Crystal  Space group  Case  Theory  Volume [Å³ per atom]  expt.
chalcopyrite silver aluminum sulfide  I-42d, #122  -2% (100) biaxial strain  PBEsol+D3  20  unstrained AgAlS2 (I-42d): volume 20.80 Å³/atom (diffraction)
W-Fe-Ir compound WFe6Ir  P4/mmm, #123  -  r²SCAN  13  -
Rb-Na-Bi compound Rb2NaBi  P63/mmc, #194  -  BEEF-vdW  47  -
KRbH2I4  I422, #97  +1.5% axial strain in the [100] direction  HSE06  38  -
rock-salt indium nitride  Fm-3m, #225  -  r2SCAN+rVV10  13  InN (P63mc): volume 15.39 Å³/atom (diffraction)
cubic SrTiO3  Pm-3m  -  OFR2  12  volume 11.85 Å³/atom (diffraction)
ZnPb5SeTe5  P3m1, #156  -  r²SCAN  33  -
fluorite-type SnO2  Fm-3m  -  r²SCAN  11  SnO2 (P42/mnm): volume 11.92 Å³/atom (diffraction)
Nb-W compound NbW  Amm2, #38  -0.8% axial strain in the [001] direction  PBEsol  16  -
Fe-Ru-Al compound FeRu3Al12  Amm2, #38  -2.25% (001) biaxial strain  SevenNet-0 (machine-learned potential)  16  -
InGa2Al3Sb6  R3  -  LDA  29  -
Ag3Ti3Hf3Hg2Mg  Cmm2, #35  -0.5% axial strain in the [010] direction  r²SCAN  19  -